PET-OMat-S (machine-learned potential) run on Ag3GaTe4 [I-42m] finished: V/N = 31.6 Å³ per atom
BLYP run on high-pressure orthorhombic iron tetraphosphide finished: V/N = 15.4 Å³ per atom; vs observed: volume 14.13 Å³/atom (diffraction)
hybrid DFT (HSE06) run on RuPt [Pmma] finished: V/N = 14.2 Å³ per atom
DFT (r2SCAN) run on BaIrRhO₆ [P312] finished: V/N = 15.0 Å³ per atom
hybrid DFT (HSE06) run on Mn3FePb2F12 [C2] finished: V/N = 15.6 Å³ per atom
AM05 run on antiperovskite Sr3SnO [Pm-3m] finished: V/N = 26.8 Å³ per atom
PET-OMat-S (machine-learned potential) run on Fe₃Pt₂ [I4/mmm] finished: V/N = 13.5 Å³ per atom
DFT (PBEsol) run on Ca₂CdO₃ [C2/c] finished: V/N = 13.2 Å³ per atom
DFT (PBEsol) run on Ag2Ni2TeO6 [C2/m] finished: V/N = 12.3 Å³ per atom
PET-OMat-S (machine-learned potential) run on WTiSiC₃ [P3m1] finished: V/N = 12.3 Å³ per atom
DFT (r2SCAN) run on MgZnHg₂Te₄ [I4̄2m], +2% biaxial strain in the (001) plane finished: V/N = 33.6 Å³ per atom
DFT (PBEsol) run on PbAu₂SiSe₄ [I222] (remark: doubtful: it relaxed to a cell whose proportions differ from the given one's by over 8%) finished: V/N = 25.3 Å³ per atom
DFT (r2SCAN) run on Ca₃PbSe₄ [P4/mmm] finished: V/N = 27.2 Å³ per atom
DFT (PBEsol) run on Ba₃In₂Bi₄ [C2/m], +1.5% uniaxial strain along [001] finished: V/N = 37.4 Å³ per atom
SevenNet-0 (machine-learned potential) run on Sr₃Ga₃Si₂SbO₁₄ [P321] finished: V/N = 13.6 Å³ per atom
DFT-LDA run on TaW7 [P4/mmm], +2% biaxial strain in the (100) plane finished: V/N = 15.9 Å³ per atom
HISS run on M-dysprosium niobate finished: V/N = 12.2 Å³ per atom
DFT (PBEsol) run on UCo₂Ge₂ [I4/mmm] finished: V/N = 15.1 Å³ per atom; vs observed: volume 15.81 Å³/atom (diffraction)
DFT (PBEsol) run on Y₄SeO₂ [R3̄m], +1% biaxial strain in the (11-20) plane finished: V/N = 19.2 Å³ per atom
DFT (r2SCAN) run on HgAsSb [P3m1] (remark: doubtful: it relaxed to a cell whose proportions differ from the given one's by over 8%) finished: V/N = 27.2 Å³ per atom
DFT (r2SCAN) run on Li₇Pt₂ [P3̄1m] finished: V/N = 15.4 Å³ per atom
rev-vdW-DF2 run on Sb₂B₃N₃P₂ [R3m] finished: V/N = 12.2 Å³ per atom
PET-OMat-S (machine-learned potential) run on Co6VSi4 [P-6m2] finished: V/N = 11.5 Å³ per atom
PET-MAD-S 1.6 (machine-learned potential) run on CuAl₂S₃I [Cm], +3% uniaxial strain along [100] finished: V/N = 22.8 Å³ per atom
r2SCAN+D3(BJ) run on LuOI (lutetium oxyiodide) [P4/nmm] finished: V/N = 22.6 Å³ per atom; vs observed: volume 22.80 Å³/atom (293 K, diffraction)
DFT (r2SCAN) run on Ti₂TaMoGe₂ [Pmc2₁] finished: V/N = 16.3 Å³ per atom
DFT (PBEsol) run on Mg₃Hg₂Se₅ [I4̄m2], +0.75% biaxial strain in the (001) plane finished: V/N = 27.4 Å³ per atom
DFT (r2SCAN) run on TiSiO₄ (titanium orthosilicate) [I4̄m2] finished: V/N = 10.0 Å³ per atom
hybrid DFT (HSE06) run on GdY₂Zn₆Al₆ [Fmmm] finished: V/N = 18.6 Å³ per atom
rev-vdW-DF2 run on Hg4Se3S [Cm] finished: V/N = 26.7 Å³ per atom
DFT (PBEsol) run on Ni₂MnGa [I4/mmm], at 5 GPa finished: V/N = 11.3 Å³ per atom
DFT (PBEsol) run on Ti₃ZrO [Pm3̄m] finished: V/N = 14.8 Å³ per atom